Calculated properties

Compound; Symmetry; Case; Method; Remark; Result; measured
HfSiO4; R-3m; -0.75% biaxial strain in the (0001) plane; DFT-r2SCAN; doubtful; hole effective mass (harmonic mean over directions) 2.086 mₑ; -
ordered Hf₀.₅Ti₀.₅N; Pmmn, No. 59; biaxially strained by +0.75% in the (001) plane; PET-OMAD-S (machine-learned potential); -; cell volume per atom 10.5 Å3/atom; -
Sr2TiZrO6; P4/mmm; -; DFT-PBE; -; "volumetric mass density 5.063 g/cm³; ⟨d_NN⟩ 2.157 Å; a 4.079 Å; unit-cell edge length c 8.088 Å; mean Zr-site bond distance (CN = 6) 2.065 Å"; -
Y6AuCd; Pm-3; at 6 GPa; MACE-MPA-0 (machine-learned potential); -; cell volume per atom 25.5 Å3/atom; -
Li-Au compound LiAu₂; P-3m1, No. 164; -; DFT-r2SCAN; without LO-TO splitting; ω_max(Γ) 405 cm^-1; -
GeSb₂Se₂Te₂; -; atomically thin sheet, under an in-plane biaxial strain of +1.5%; HSE06@PBE; doubtful: the step to a band edge, which was taken from another method's bands, may not hold here; IP 6.09 eV; -
manganese(II,III) oxide; F-43m, No. 216; -; CHGNet 0.3.0 (machine-learned potential); -; cell volume per atom 11.8 Å3/atom; Mn3O4 (I41/amd): volume = 11.16 Å³/atom (diffraction)
Ta-W-Nb compound TaWNb; Amm2, No. 38; using the TaWMo cell parameters; DFT (LDA); -; DOS within ~0.2 eV of E_F 0.912 states/eV per atom; -
HfW3C2; P63/mmc; +1% biaxial strain in the (0001) plane; LAK; -; calculated electronic band gap 0.00 eV; -
ordered GaP₀.₅Sb₀.₅; P-4m2, No. 115; P-4m2 ordered phase, 50% dissimilar pairs; WC; doubtful: the gap is so narrow that the bands may be crossed or inverted; calculated smallest direct gap 0.123 eV; -
magnesium ferrite; I4₁/amd, No. 141; biaxially strained by +2.4% in the (100) plane; DFT-r2SCAN; -; magnetic moment per atom 0.00 Bohr magnetons per atom; unstrained MgFe2O4 (spinel, Fd-3m): saturation moment per atom = 0.157 μB (extrapolated to 0 K)
Mn3PdCu2Al6; P2/m; at 4.5 GPa; DFT-PBE; -; cell volume per atom 13.0 Å3/atom; -